Calculations on ordered Cd0.75Zn0.25Se (#215) with DFT (PBE) yield an E_form of -0.63 eV per atom.
Calculations on Ga substituting for Zn in NaZnAs (P4/nmm) (1 in 8) with DFT (PBE) yield a theoretical E_LUMO − E_HOMO of 0.000 eV.
Calculations on a MgCd2C3N6(010) slab (#12) (5.2 Å thick) with DFT (LDA) yield an ionisation energy of 5.32 eV.
With hybrid DFT (HSE06), we obtain for a sheet of BiSbSeTe2 (R3m) (1 layer) (remark: doubtful) an electron affinity of 4.34 eV.
Calculations on the (100) facet of cesium silver sulfide CsAg3S2 (#12) (14.6 Å thick) with DFT (LDA) (remark: doubtful: it includes the strain energy of another functional's geometry) yield a γ_surf of 0.68 J/m².
With DFT (r2SCAN), we obtain for Co3NiGe2 (Pm) an a of 4.987 Å, a lattice parameter b of 3.818 Å, a lattice constant c of 7.185 Å, a mass density of 9.243 g/cm^3, a mean nearest-neighbor separation of 2.365 Å and an angle β between the conventional lattice vectors a and c of 90.99 degrees.
With r2SCAN+SOC, we obtain for Ti_W (next to 2 Ge and 8 Si) in W2MoGe2Si4 (#42) (substituted fraction x = 1/6) (remark: doubtful: it includes the strain energy of another functional's geometry) a substitutional energy of -0.53 eV.
With DFT (PBEsol), we obtain for the (010) facet of diaspore (HAlO2) (4.3 Å thick) a separation of the film's two opposite outermost atomic planes of 5.013 Å and a smallest interatomic separation of 0.985 Å.
With DFT (PBE), we obtain for the (100) surface of VCo2NiSi2 (Pmn21) (5.4 Å film) a γ_surf of 2.29 J/m².
Calculations on a neutral Ge vacancy (site 3 of 3) in Sn5SiGe6 (P31m) (36-atom cell, from the pure elements) with DFT (PBE) yield a formation enthalpy of 1.89 eV.
With PBE+D3, we obtain for an ordered Ge0.5Si0.5O2(010) slab (#7) (15.3 Å thick) an electron affinity of 5.11 eV.
Calculations on ordered Sn0.1875Si0.3125Ge0.5 (#25) with DFT (PBE) yield an a of 4.118 Å, a lattice parameter b of 8.245 Å and a lattice constant c of 11.68 Å.
Calculations on ordered Al0.25In0.75 (#221) with DFT (PBE) yield a V/N of 25.0 Å3/atom.
With DFT (PBEsol), we obtain for the (0001) facet of quartz (silicon(IV) oxide) (#152) (7.4 Å thick) a theoretical smallest valence-to-conduction band gap at the same k-point of 3.555 eV. Measurements on bulk SiO2 (P42/mnm) find an optical gap of 8.75 eV (single crystal, 290 K, optical absorption threshold).
With PET-MAD-S 1.6 (machine-learned potential), we obtain for SnGe3Si4C8 (#160) a K0 of 190 GPa.
With MACE-MPA-0 (machine-learned potential), we obtain for Se substituting for N (site 3 of 4) in GeSi2N4 (P21/m) (1 in 16) a substitutional energy of 3.77 eV.